Calculated properties

At the r²SCAN level, Au2YSi2 (No. 139) shows a net magnetic moment μ of 0.00 μ_B/atom. At the Meep, on r²SCAN level, IrSr6Na2 (No. 225) shows a wire-grid polarizer extinction ratio at 365 nm of 8.5 dB and a pass-axis transmittance of the wire grid at 365 nm of 50 %. At the r²SCAN+U level, SnFeLaSrO6 (No. 7) shows a net magnetic moment μ of 0.00 μ_B/atom. According to r²SCAN+U, Cu6SnO8 (Fm-3m) has a volume per atom of 12.8 Å³/atom. At the r²SCAN level, TiNi2Si (No. 194) shows a theoretical density of 6.50 g/cm^3, an energy above the convex hull of competing phases of 43 meV per atom, a cohesive energy (E_coh) of 5.37 eV per atom and an electronic DOS g(EF) of 0.74 per eV per atom. At the r²SCAN+rVV10 level, Sn4S5 (No. 87) shows a bulk modulus K of 54 GPa. At the r²SCAN+rVV10 level, a (116) slab of Bi2O2Te (bismuth oxytelluride) (No. 139) shows a surface energy γ of 0.61 J/m^2. At the HSE level, Ir2RuTe6 (No. 12) shows a calculated bandgap energy of 0.00 eV. At the Boltzmann equation in r²SCAN+rVV10 level, PbB4O7 (lead tetraborate) (No. 31) shows a coherence fraction κC/(κP + κC) at 300 K from r2SCAN BTE calculations of 4.00 %, a lattice thermal conductivity anisotropy ratio κ_max/κ_min at 300 K (BTE, r2SCAN) of 1.49, a smallest eigenvalue of the κL tensor at 300 K (r2SCAN-BTE) of 7.89 W/mK, a mean phonon Γ/ω at 300 K (r2SCAN BTE) of 0.80 % and a direction-averaged lattice thermal conductivity κL at 300 K from dispersion-corrected r2SCAN of 10.0 W/mK. At the r²SCAN level, epsilon-vanadyl phosphate (No. 9) shows a volume per atom of 11.7 Å³/atom. Experiment gives VO(PO4) (Pnma) a volume of 11.87 Å³/atom (diffraction). According to r²SCAN, MgVO3 (Cmcm) (remark: the magnetic order is undecided) has a net magnetic moment μ of 0.20 μ_B/atom. At the HSE level, scheelite-type barium molybdate shows a BTE-calculated a-axis lattice thermal conductivity κL at T = 300 K at the HSE06 level of 2.28 W/mK, a b-axis lattice thermal conductivity at 300 K (HSE06, phonon BTE) of 2.28 W/mK, a BTE-predicted c-direction phonon thermal conductivity κph at 300 K in HSE06 of 1.90 W/mK, a phonon mean free path at which the normalized cumulative κL reaches 0.5 (BTE with HSE06, T = 300 K) of 10.9 nm, a κL,avg (300 K, isotopically pure, BTE, HSE06) of 2.17 W/mK and a proportion of heat-carrying phonon scattering due to 4-phonon interactions at 300 K (Peierls-Boltzmann equation, HSE06 hybrid functional) of 12.7 %.